Simulation summary

CoSe in P63/mmc, at 1.5 GPa | rSCAN | density of electronic states g(E) within roughly 0.2 eV on either side of the Fermi level: 0.787 states/eV per atom | mean Fermi speed: 3.516 10⁵ m/s
IrCu₂ in I4/mmm, #139, -0.5% (110) biaxial strain | LDA | density of electronic states g(E) within roughly 0.2 eV on either side of the Fermi level: 0.871 states/eV per atom | mean Fermi speed: 3.879 10⁵ m/s | energy difference ΔE with respect to the unstrained lattice: 0.547 meV atom⁻¹ | half-trace of the in-plane stress tensor (compression negative): -1.520 GPa
CoAl₇ in Cmmm, #65 | GGA-PBE (remark: doubtful: the k-mesh, or the interpolation on it, may be too coarse) | density of electronic states g(E) within roughly 0.2 eV on either side of the Fermi level: 0.384 states/eV per atom
SnGe3Si in R3m | LDA | density of electronic states g(E) within roughly 0.2 eV on either side of the Fermi level: 0.059 states/eV per atom
Ge₂C in P3̄m1, #164 | r²SCAN | density of electronic states g(E) within roughly 0.2 eV on either side of the Fermi level: 0.195 states/eV per atom
Pd₃In₃Sn₂ in R3m, #160 | GGA-PBE | density of electronic states g(E) within roughly 0.2 eV on either side of the Fermi level: 0.395 states/eV per atom
Sr2FeNiO6 in P4/mmm, +3.38% shear strain between [001] and [100] | GGA-PBE | density of electronic states g(E) within roughly 0.2 eV on either side of the Fermi level: 0.611 states/eV per atom | largest local spin magnetic moment μ_spin: 2.673 μB | energy difference ΔE with respect to the unstrained lattice: 3.629 meV atom⁻¹ | shear stress: 3.047 GPa
Fe₃CoPd₃ in Cm, #8 | LDA | density of electronic states g(E) within roughly 0.2 eV on either side of the Fermi level: 0.922 states/eV per atom | spin polarization near the Fermi level: -69.33 % | largest local spin magnetic moment μ_spin: 2.801 μB
B2 NiAl in Pm-3m | revPBE | density of electronic states g(E) within roughly 0.2 eV on either side of the Fermi level: 0.434 states/eV per atom | mean Fermi speed: 6.804 10⁵ m/s | ΔE relative to Amm2: -190.3 meV atom⁻¹
RhIrAl2 in P4/mmm, on the lattice of RhCoAl2 | LDA | density of electronic states g(E) within roughly 0.2 eV on either side of the Fermi level: 0.231 states/eV per atom | mean Fermi speed: 4.817 10⁵ m/s
In₃GaN₂As₂ in P3m1, #156 | GGA-PBE | density of electronic states g(E) within roughly 0.2 eV on either side of the Fermi level: 0.112 states/eV per atom
ThPt₂Si₂ in P4/nmm, #129 | optB86b-vdW | density of electronic states g(E) within roughly 0.2 eV on either side of the Fermi level: 0.332 states/eV per atom
titanium disulfide in P3̄m1, #164 | PBE+D3(BJ) | density of electronic states g(E) within roughly 0.2 eV on either side of the Fermi level: 0.178 states/eV per atom | mean Fermi speed: 3.330 10⁵ m/s | Voigt–Reuss–Hill shear modulus: 35.33 GPa | VRH Young's modulus: 84.23 GPa | elastic modulus C11: 147.2 GPa | elastic modulus C12: 28.47 GPa
rutile-type copper(II) fluoride in P4₂/mnm, #136 | GGA-PBE | density of electronic states g(E) within roughly 0.2 eV on either side of the Fermi level: 0.780 states/eV per atom | largest local spin magnetic moment μ_spin: 0.586 μB [experiment: CuF2 (monoclinic distorted rutile, P21/c): ordered moment = 0.75 μB (for Cu, neutron powder diffraction)]
V2RuCoSi2 in R-3m | GGA-PBEsol | density of electronic states g(E) within roughly 0.2 eV on either side of the Fermi level: 0.971 states/eV per atom
SnGe₂ in C2/m, #12, +1% (001) biaxial strain | LDA | density of electronic states g(E) within roughly 0.2 eV on either side of the Fermi level: 0.066 states/eV per atom
AgCuAl₂ in Cm, #8, uniaxial [001] strain of -0.8% | GGA-PBEsol | density of electronic states g(E) within roughly 0.2 eV on either side of the Fermi level: 0.324 states/eV per atom | mean Fermi speed: 9.901 10⁵ m/s
Ge₂SbGaTe₅ in P3m1, #156, +1% (0001) biaxial strain, out-of-plane dimension fixed | r²SCAN | density of electronic states g(E) within roughly 0.2 eV on either side of the Fermi level: 0.231 states/eV per atom
InBP₂ in P4̄m2, #115, +1.5% (001) biaxial strain | GGA-PBEsol | density of electronic states g(E) within roughly 0.2 eV on either side of the Fermi level: 0.088 states/eV per atom | energy difference ΔE with respect to the unstrained lattice: 3.815 meV atom⁻¹ | half-trace of the in-plane stress tensor (compression negative): 2.443 GPa
WVS2Te2, sheet, -1.5% biaxial strain in its plane | r²SCAN | density of electronic states g(E) within roughly 0.2 eV on either side of the Fermi level: 0.330 states/eV per atom | spin polarization near the Fermi level: -38.60 % | largest local spin magnetic moment μ_spin: 0.800 μB
face-centered cubic ruthenium | RPBE | density of electronic states g(E) within roughly 0.2 eV on either side of the Fermi level: 1.133 states/eV per atom | mean Fermi speed: 6.542 10⁵ m/s
V₂WGe₆ in C222, #21 | RPBE | density of electronic states g(E) within roughly 0.2 eV on either side of the Fermi level: 0.537 states/eV per atom
Lu₃ZrSe₄ in Pm3̄m, #221, in the Lu₃ZrS₄ lattice | GGA-PBE (remark: doubtful) | density of electronic states g(E) within roughly 0.2 eV on either side of the Fermi level: 0.543 states/eV per atom
Mn3Fe2O5 in R-3m | LDA | density of electronic states g(E) within roughly 0.2 eV on either side of the Fermi level: 0.705 states/eV per atom | spin polarization near the Fermi level: -5.14 % | largest local spin magnetic moment μ_spin: 4.282 μB
AsTe in Fm3̄m, #225 | WC (remark: doubtful) | density of electronic states g(E) within roughly 0.2 eV on either side of the Fermi level: 0.573 states/eV per atom | mean Fermi speed: 14.36 10⁵ m/s
Sr₂TiNbO₆ in P4/mmm, #123, under +0.75% shear between [110] and [001] | AM05 | density of electronic states g(E) within roughly 0.2 eV on either side of the Fermi level: 0.207 states/eV per atom | energy difference ΔE with respect to the unstrained lattice: 0.198 meV atom⁻¹ | shear stress: 0.678 GPa
Li₂AuSb in F4̄3m, #216, uniaxial [111] strain of +1.6% | GGA-PBE | density of electronic states g(E) within roughly 0.2 eV on either side of the Fermi level: 0.086 states/eV per atom
IrPt₂PdSi₄ in Pm, #6, uniaxial ε_[001] = +3%, ε_⊥ = 0 | LDA | density of electronic states g(E) within roughly 0.2 eV on either side of the Fermi level: 0.270 states/eV per atom
HfMoN₂ in P6̄m2, #187 | revPBE (remark: doubtful: the average over energy may be far from the value at the Fermi level itself, and can even change the other way) | density of electronic states g(E) within roughly 0.2 eV on either side of the Fermi level: 0.630 states/eV per atom
Ni₃Sn₂Sb₂ in Cm, #8, +2% (001) biaxial strain, out-of-plane dimension fixed | LDA | density of electronic states g(E) within roughly 0.2 eV on either side of the Fermi level: 0.430 states/eV per atom | energy difference ΔE with respect to the unstrained lattice: 11.03 meV atom⁻¹ | half-trace of the in-plane stress tensor (compression negative): 4.904 GPa
W₃Ag in P2/m, #10 | LDA | density of electronic states g(E) within roughly 0.2 eV on either side of the Fermi level: 0.646 states/eV per atom | mean Fermi speed: 3.847 10⁵ m/s
InSn₄ in Ccce, #68 | LDA | density of electronic states g(E) within roughly 0.2 eV on either side of the Fermi level: 0.523 states/eV per atom